{"formula": "SrFe2As2", "sg": "I4/mmm", "case": "(101) surface, 11.3 Å film", "xc": "r2SCAN", "remark": "doubtful", "E_vac − E_F [eV]": 4.47}
{"formula": "monoclinic NbReSi4", "sg": "C2/m", "case": "(1 0 0) slab, t_film = 11.9 Å", "xc": "PBE", "E_vac − E_F [eV]": 5.05}
{"formula": "rutile GeO2", "sg": "P42/mnm", "case": "(1 0 0) slab, t_film = 11.2 Å", "xc": "LDA", "ionisation energy [eV]": 8.51}
{"formula": "triclinic ordered Ta1.5Nb0.5O5", "sg": "P1", "xc": "PBEsol", "volumetric mass density [g/cc]": 7.883, "mean nearest-neighbour distance [angstrom]": 1.885, "lattice parameter a [angstrom]": 4.872, "lattice constant b [angstrom]": 5.529, "lattice constant c [angstrom]": 6.851, "mean nearest-neighbour (NN) distance of niobium for a coordination number of 6 [angstrom]": 2.005}
{"formula": "HfRuP", "sg": "P31m", "case": "S substituting for P (next to 6 Hf and 3 Ru), 1 in 9", "xc": "r2SCAN", "lattice parameter a [angstrom]": 6.371, "lattice constant c [angstrom]": 3.792, "⟨d_NN⟩ (dopant site, 9-fold coordination) [angstrom]": 2.616, "relative change in volume per atom [%]": -0.210}
{"formula": "trigonal ordered Mg0.5Zn0.5O", "sg": "P3m1", "expt.": "Mg0.5Zn0.5O (alloy, P63mc): band gap 4.5 eV (film)", "xc": "HSE06+D3(BJ)", "calculated E_g (direct) [eV]": 3.393}
{"formula": "orthorhombic C4PbSi3", "sg": "Pmm2", "case": "neutral Cu(i) defect, supercell size: 32 atoms, reference: pure elements", "xc": "PET-OMat-S+D3(BJ) (machine-learned potential)", "energy of formation [eV]": 3.89}
{"formula": "TiSi", "sg": "Cmmm", "case": "neutral Si-on-Ti antisite, 32-atom cell, Ti-rich", "xc": "LDA", "remark": "doubtful: it includes the strain energy of another functional's geometry", "energy of formation [eV]": 2.54}